V_P^0 (site 2 of 4) in Al7P4As3 in R3m (supercell size: 42 atoms) was studied in DFT (PBE) (remark: doubtful), where its net spin moment of the cell equals 0.333 μB and its largest spin moment on one atom equals 0.024 μB.
Within HSE06 hybrid DFT, a sheet of 1T-HfSe2 in P-3m1 (4 layers) is found to have a theoretical smallest direct gap of 2.164 eV. In the lab, bulk HfSe2 (1T, P-3m1) shows a smallest direct gap of 2.02 eV (reflectivity).
Within DFT (PBE), the (11-20) surface of β-MoSi2 in P6222 (8.4 Å film) is found to have a work function of 4.34 eV. As measured, MoSi2 (I4/mmm) has a work function of 4.73 eV.
Within DFT (PBEsol), CrNb3S6 in P6322 is found to have a density of states within about 0.4 eV of the Fermi level of 0.265 states/eV per atom, a spin polarisation near the Fermi level of 47.91 % and a largest spin moment on one atom of 2.455 μB.
A sheet of MoS2 was studied in HSE06 hybrid DFT, where its electron affinity equals 3.98 eV.
The (111) surface of vacancy-ordered double perovskite Cs2PbCl6 in Fm-3m (18.8 Å film) was studied in DFT (PBE), where its ionization energy equals 6.95 eV.
A (110) film of TaNbTc2 (about 9 Å thick, with Zr for the outermost Ta) was studied in rev-vdW-DF2, where its theoretical band gap equals 0.00 eV.
Within r2SCAN meta-GGA, Ti3Ta2Si3 in Ama2 is found to have a lattice constant a of 5.162 Å, a lattice constant b of 7.481 Å and a lattice constant c of 12.96 Å.